[HSE06@PBE] C in Fd-3m, (110) surface, 18.9 Å film, hydrogen-capped: ionisation energy = 3.49 eV
[LAK] MgGeO₃ ilmenite, neutral O-site vacancy, 40-atom cell, from the pure elements (remark: doubtful: it includes the strain energy of another functional's geometry): defect formation enthalpy ΔHf = 5.51 eV
[rev-vdW-DF2] α-SnO in P4/nmm, free-standing 2D crystal, 3 layers: energy of cleavage = 0.42 J/m2
[PBE+D3] triclinic Li-Al compound Li₉Al₄ in P-1, Al-site Hg (site 1 of 2), 1 in 8: electronic density of states near the Fermi level (within about 0.4 eV) = 0.282 states/eV per atom
[PET-OMat-S+D3(BJ) (machine-learned potential)] β-GaSe in P6₃/mmc: V/N = 24.6 Å³ per atom; vs expt.: volume = 24.13 Å³/atom (diffraction)
[PBE] monoclinic HfSn₂GeO₈ in P2/m: V/N = 12.0 Å³ per atom
[PBE] rhombohedral Cd₄S₃Se in R3m, S-site P (site 3 of 3), 1 in 12 (remark: doubtful: the moment doesn't fit the electron count, so bands are partly filled on this k-mesh): total magnetic moment per cell = 0.555 μB, maximum local spin moment = 0.116 μB
[PBEsol] rhombohedral Ag-Li-Al-Sn compound AgLi₅AlSn in R3m, neutral Ag-on-Sn antisite, 32-atom cell, from the pure elements (remark: doubtful): defect formation enthalpy ΔHf = 0.94 eV
[SevenNet-l3i5 (machine-learned potential)] tetragonal Pt-Al compound PtAl in P4/mmm: V/N = 14.7 Å³ per atom
[PET-OMat-S (machine-learned potential)] L10 NiPd in P4/mmm: elastic tensor component C44 = 102.6 GPa, νH = 0.334, longitudinal acoustic velocity (polycrystalline average) = 5.024 km s⁻¹, transverse wave speed cT in a polycrystalline solid = 2.511 km s⁻¹, ΘD (elastic) = 355.1 K
[PBEsol] monoclinic Ga₃PAsSb in Cm, (010) facet, 6.1 Å film: E_surf = 0.70 J/m2
[SevenNet-0 (machine-learned potential)] tetragonal Ti₄CN₃ in P4/mmm, neutral Ti-site vacancy (next to 4 C and 2 N), 32-atom cell, from the pure elements: defect formation enthalpy ΔHf = 5.47 eV
[PBE+D3(BJ)] cubic PbGe (lead germanide) in F-43m, (110) facet, 11.4 Å film (remark: doubtful: it includes the strain energy of another functional's geometry): E_surf = 0.63 J/m2
[PET-MAD-S 1.6 (machine-learned potential)] Ag in Fm-3m, Mg substituting for Ag, 1 in 27: substitution energy = -0.53 eV
[r²SCAN] tetragonal Hf₂PtNiGe₂ (hafnium platinum nickel germanide) in P-4m2, neutral Ni-on-Pt antisite, 24-atom cell: theoretical largest eigenvalue gap in the neighborhood of the Fermi level = 0.353 eV, theoretical gap between the highest occupied and lowest unoccupied levels = 0.353 eV
[PET-OMAD-S (machine-learned potential)] cubic CsSnCl₃: enthalpy of formation = -1.48 eV/atom
[PBEsol] CuPt-ordered GaAlAs2 in R3m, neutral As interstitial, 28-atom cell: largest displacement magnitude among host-lattice atoms = 1.289 Å
[HSE06@PBE] Sr₂MgH₆ (strontium magnesium hydride), (10-10)-oriented film, about 9 Å thick (on the ordered crystal's own axes), with Cl for the outermost H: theoretical Eg (direct) = 3.324 eV
[PBE] cubic MnPtAs (manganese platinum arsenide) in F-43m, (110) facet, 4.2 Å film: magnetic moment = 1.38 Bohr magnetons per atom
[HSE06@PBE] cubic Ba₂YNbO₆ (barium yttrium niobium oxide) in Fm-3m: theoretical band-gap energy = 4.91 eV; vs expt.: band gap = 3.8 eV (powder, diffuse reflectance)
[r²SCAN] monoclinic Pb₂WO₅ (lead tungsten oxide) in C2/m: harmonic mean of the directional hole effective masses = 1.939 mₑ
[PBE] SnSSe, free-standing 2D crystal: theoretical band-gap energy = 0.96 eV
[PBE+D3(BJ)] monoclinic Bi₄AsTe₄Cl in C2/m: V/N = 31.5 Å³ per atom
[PBEsol] rhombohedral AlLaO₃, neutral La-site vacancy, 40-atom cell (remark: doubtful: the moment doesn't fit the electron count, so bands are partly filled on this k-mesh): theoretical largest eigenvalue gap in the neighborhood of the Fermi level = 3.958 eV, theoretical gap between the highest occupied and lowest unoccupied levels = 0.000 eV; vs expt.: undoped AlLaO3 (perovskite, R-3c): band gap = 5.6 eV